Computed values

## ZrTiGe2O8 (Immm)
DFT-r2SCAN results
remark: doubtful: two programs disagree under PBEsol
static dielectric constant: 38.6

## Na2LaBiTeS3 (Pm)
optB88-vdW results
remark: doubtful
hole mass (harmonic mean over directions): 0.774 m_e

## BaSi2 (P6/mmm), +0.5% strain applied along the [11-20] axis
DFT-HSE06 results
lowest optical phonon at the zone centre (negative if imaginary): -118.7 cm⁻¹

## In3GaNAs3 (P3m1)
DFT-HSE06 results
density of states within about 0.2 eV of the Fermi level: 0.057 states/eV per atom

## Ca2Sn3As (Cm)
SevenNet-l3i5 (machine-learned potential) results
shear modulus (Hill average): 10.39 GPa
Young's modulus (Hill average): 28.55 GPa
highest zone-centre vibration of the computed cell: 191.3 cm⁻¹
energy of mixing from CaSn2 and CaAs2 in the Cmcm structure: -11.07 meV/atom
Poisson's ratio (Hill average): 0.374
longitudinal speed of sound in a polycrystal: 3.165 km/s

## Ca2MgSe3 (Cc)
DFT (LDA) results
remark: doubtful: it includes the strain energy of another functional's geometry
energy of mixing from MgSe and CaSe in the F-43m structure: 14.77 meV/atom

## Sc4AsTe3 (Cmmm)
DFT-r2SCAN results
formation energy: -1.41 eV/atom

## K2AuCuS2 (C2/m)
TASK results
mean electron effective mass: 0.42 m_e

## PdLiIn2 (Fm-3m)
DFT-r2SCAN results
lowest optical phonon at the zone centre (negative if imaginary): 118.8 cm⁻¹

## ZnGa2SiO6 (P-3m1)
HISS results
calculated band gap: 3.55 eV

## Ca2NiPtGa (Imm2), pressure: 6 GPa
r2SCAN+rVV10 results
volume: 18.6 Å³/atom

## La2Zn2I (P-6m2)
SCAN results
formation energy: -0.86 eV/atom

## rocksalt CaO, -1.6% strain applied along the [110] axis
rigid-ion Morse (force field) results
volume: 13.5 Å³/atom
experiment: unstrained CaO (Fm-3m): volume 13.94 Å³/atom (298 K, diffraction)

## ScCo (Pm-3m)
DFT-r2SCAN results
net magnetic moment: 0.12 μB/atom

## YAlO3 (Pnma)
HISS results
calculated band gap: 8.30 eV

## YAuF6 (R-3)
DFT-PBEsol results
density: 4.523 g/cm³
mean distance to the nearest neighbour: 2.109 Å

## In5GaP5As (P3m1)
DFT-r2SCAN results
volume: 25.3 Å³/atom

## BeGaAlTe4 (I-4), under biaxial strain of +1.6% in the (001) plane
DFT-PBEsol results
lowest optical phonon at the zone centre (negative if imaginary): 66.90 cm⁻¹

## CaTl2Cl4 (C2/m)
HSE06+BSE results
binding energy of the lowest direct exciton: 0.673 eV
refractive index at 589 nm with excitons: 2.142

## MgAuZn (Pm), in the MgRhZn lattice
DFT-r2SCAN results
density of states within about 0.2 eV of the Fermi level: 0.208 states/eV per atom

## CdZnPb2Bi4 (I-4)
DFT-PBEsol results
volume: 37.1 Å³/atom

## Sc6AlGaSi4 (C2/m), under biaxial strain of +0.8% in the (001) plane
vdW-DF2 results
volume: 19.9 Å³/atom

## Mg2Si2P3Sb (C2), in the Mg2Si2P3As lattice
DFT-r2SCAN results
remark: doubtful
static dielectric constant: 10.8

## Zn2Sn (Fm-3m)
WC results
volume: 21.2 Å³/atom

## Hf3Te2SeH3I3 (Cm)
r2SCAN+D3(BJ) results
remark: doubtful
mean electron effective mass: 0.95 m_e

## Ca3La2 (R-3m), pressure: 8 GPa
DFT-HSE06 results
volume: 32.1 Å³/atom

## SrCaNi2Zn (Imm2)
AM05 results
volume: 19.8 Å³/atom

## MgYScAl (F-43m)
DFT-r2SCAN results
phonon-limited resistivity at 300 K: 27.8 μΩ cm

## Cs2NaP (P6_3/mmc)
vdW-DF3-opt2 results
remark: doubtful
highest zone-centre vibration of the computed cell: 183.8 cm⁻¹

## MgB2GeO6 (R-3), under biaxial strain of +1.5% in the (11-20) plane
DFT-r2SCAN results
static dielectric constant: 8.6

## PtAuAgZn (P4mm)
AM05 results
volume: 15.4 Å³/atom

## Rh2Ni4AlGe5 (I4/mmm)
PET-OMat-S (machine-learned potential) results
shear modulus (Hill average): 20.98 GPa
Young's modulus (Hill average): 60.10 GPa
elastic constant C11: 179.9 GPa
elastic constant C12: 129.3 GPa
elastic constant C13: 134.5 GPa
elastic constant C33: 170.6 GPa